Simulation summary

CeSiO4 (I41/amd) by HSEsol -> calculated lowest direct bandgap 3.49 eV, calculated band gap in the presence of spin-orbit coupling 3.34 eV, density ρ 5.24 g/cm^3, energy relative to the most stable decomposition products 23 meV atom⁻¹
cubic tin monotelluride by DFT-HSE06 -> calculated lowest direct bandgap 0.17 eV, calculated band gap in the presence of spin-orbit coupling 0.07 eV [experiment: band gap = 0.3 eV (rock-salt, 0 K, direct), band gap = 0.18 eV (NaCl type, at L)]
ordered Ge0.5Si0.5O2 (P3_121, no. 152) by DFT-HSE06 -> calculated lowest direct bandgap 6.55 eV, calculated band gap in the presence of spin-orbit coupling 6.45 eV
AlZnPSe (R3m, no. 160) by DFT-HSE06 -> calculated lowest direct bandgap 3.16 eV, calculated band gap in the presence of spin-orbit coupling 2.81 eV
Sn2InNa (P2_12_12_1, no. 19) by r2SCANh -> calculated lowest direct bandgap 0.95 eV, calculated band gap in the presence of spin-orbit coupling 0.62 eV, density ρ 5.25 g/cm^3, energy relative to the most stable decomposition products 1 meV atom⁻¹
benitoite-type MgKP3O9 by DFT-HSE06 -> calculated lowest direct bandgap 7.23 eV
Hf2Ca3O7 (Cmc2_1, no. 36) by DFT-HSE06 -> calculated lowest direct bandgap 6.26 eV
BaZn2As2 (P-3m1) by DFT-HSE06 -> calculated lowest direct bandgap 1.04 eV
K4UTeO8 (Cmmm), no spin by r2SCAN+rVV10 -> calculated lowest direct bandgap 1.97 eV
beta-indium(II) selenide by HSE06+D3 -> calculated lowest direct bandgap 1.21 eV, calculated band gap in the presence of spin-orbit coupling 1.18 eV, density ρ 5.69 g/cm^3, energy relative to the most stable decomposition products 9 meV atom⁻¹ [experiment: band gap = 1.34 eV (12 K, photoluminescence), band gap = 1.28 eV, density = 5.55 g/cm³ (hexagonal)]
Al2Se3 (P-3m1) by DFT-HSE06 -> calculated lowest direct bandgap 1.90 eV [experiment: Al2Se3 (defect wurtzite, P63mc): band gap = 3.1 eV (300 K)]
CdLuCsTe3 (Cmcm, no. 63) by DFT-HSE06 -> calculated lowest direct bandgap 2.30 eV, calculated band gap in the presence of spin-orbit coupling 1.97 eV
DyClF2 (P2_1/m, no. 11) by DFT-HSE06 (remark: 4f levels left out) -> calculated lowest direct bandgap 6.86 eV
orthorhombic lanthanum rhodium oxide by DFT-HSE06 -> calculated lowest direct bandgap 2.14 eV [experiment: band gap = 1.6 eV]
double perovskite NiSr2TeO6 (C2/m, no. 12) by DFT-HSE06 -> calculated lowest direct bandgap 3.98 eV, density ρ 6.14 g/cm^3, energy relative to the most stable decomposition products -26 meV atom⁻¹ [experiment: optical gap = 3.97 eV (at room temperature, by diffuse reflectance, on a powder), density = 6.15 g/cm³ (monoclinic distorted perovskite, X-ray density, X-ray diffraction)]
Al2SeO6 (Pnnm, no. 58) by DFT-HSE06 -> calculated lowest direct bandgap 5.08 eV, density ρ 4.51 g/cm^3, energy relative to the most stable decomposition products 53 meV atom⁻¹